DFT results

Calculations on Si substituting for Al (site 2 of 3) in WAl5 (space group P6322) (1 in 30) with GGA-PBE yield a density of states within about 0.4 eV of the Fermi level of 0.213 states/eV per atom.
With PET-MAD-S 1.6 (machine-learned potential), we obtain for a neutral H interstitial in Hf2SSeTe2 (space group P3m1) (24-atom cell, from the pure elements) (remark: doubtful: it includes the strain energy of another functional's geometry) a formation energy of 1.03 eV.
With PET-OMat-S (machine-learned potential), we obtain for ordered Sn0.5Ge0.5S2 (space group #82) an elastic constant C44 of 14.74 GPa.
With HSE06@PBE, we obtain for a sheet of ordered Mg0.5Zn0.5Cl2 (space group #12) (1 layer thick) an electron affinity of 2.90 eV.
Calculations on a neutral Se vacancy (next to 3 Cd and 1 Zn) in ZnCd2Se2Te (space group P3m1) (24-atom cell) with HSE06@PBE yield a theoretical widest gap near the Fermi level of 1.734 eV and a theoretical gap between filled and empty levels of 1.734 eV.
Calculations on a Mo(Al) center (site 3 of 3) in ordered Al1.5Ga0.5O3 (space group #146) (on 1 of 12 sublattice sites) with PBE0@PBE yield a theoretical gap between filled and empty levels of 3.800 eV, a net spin moment of the cell of 3 μB and a largest spin moment on one atom of 2.356 μB.
Calculations on ordered ZnS0.5Te0.5(11-20) surface (space group #156) (8.1 Å thin film) with revPBE yield a surface energy of 0.12 J/m2.
Calculations on a neutral Ti(Nb) center in ordered TiTa0.5Nb0.5Ru2 (space group #123) (32-atom supercell) with GGA-PBEsol yield a density of states within about 0.4 eV of the Fermi level of 0.722 states/eV per atom.
Calculations on W(110) surface (space group #229) (11.2 Å thin film) with GGA-PBEsol yield a mean distance to the nearest neighbour of 2.681 Å, a distance between the film's outermost nuclei of 8.783 Å and a shortest distance between two atoms of 2.669 Å.
With GGA-PBE, we obtain for the (11-20) surface of WMoC (space group P3m1) (7.6 Å film) a work function of 4.06 eV.
In experiments on Fe0.4Ni0.6 (alloy, Fm-3m), the saturation moment per atom is 1.5 μB (magnetisation). With GGA-PBE, we obtain for Fe2Ni3 (space group #71) a net magnetic moment of 1.45 μB/atom.
With DFT-LDA, we obtain for a Te(As) center in InAl2P2As (space group #156) (on 1 of 9 sublattice sites) (remark: doubtful: it includes the strain energy of another functional's geometry) a substitution energy of 0.99 eV.
Calculations on an O(N) center (next to 2 Cr and 4 Hf) in Hf4CrN5 (space group #87) (on 1 of 15 sublattice sites) with GGA-PBEsol yield a substitution energy of -1.46 eV.
With HSE, we obtain for a sheet of GeSSe (space group #156) (2-layer) (remark: doubtful: the step to a band edge, which was taken from another method's bands, may not hold here) a theoretical band gap of 0.57 eV.
With EAM (force field), we obtain for PtCu2 (space group I4/mmm) (remark: doubtful: it relaxed to a cell whose proportions differ from the given one's by over 8%) a volume of 12.2 Å³/atom.
With AM05, we obtain for CrCTe(100) surface (space group #31) (8.5 Å thin film) a net magnetic moment of 0.67 μB/atom.
With PBE+D3(BJ), we obtain for a sheet of Ti5AlI2 (space group I4/mmm) (1 layer) a cleavage energy of 0.44 J/m2.
Calculations on the (11-20) surface of AlBN2 (space group R3m) (4.3 Å film) with MACE-MPA-0 (machine-learned potential) yield a surface energy of 1.27 J/m2.
With r2SCAN+rVV10, we obtain for Pt2GeSi (space group Pmma) a theoretical band gap of 0.00 eV.
With PW91, we obtain for a Mo(Ta) center in ordered Ta0.5Nb0.5C (space group #156) (on 1 of 9 sublattice sites) a density of states within about 0.4 eV of the Fermi level of 0.712 states/eV per atom.
With GGA-PBEsol, we obtain for an As(Bi) center in NiAs-type NiBi (on 1 of 16 sublattice sites) a substitution energy of -0.20 eV.
With rSCAN, we obtain for a neutral V(Si) center in LaRu2Si2 (space group #139) (25-atom supercell) a density of states within about 0.4 eV of the Fermi level of 0.582 states/eV per atom.
Calculations on ordered HfGe0.5Si0.5O4 (space group #82) with HSE06@PBE yield a theoretical widest gap near the Fermi level of 6.376 eV and a theoretical gap between filled and empty levels of 6.376 eV.
With HSEsol, we obtain for a sheet of W4S3O5 (space group #8) (1 layer thick) (remark: doubtful) an ionization energy of 5.82 eV.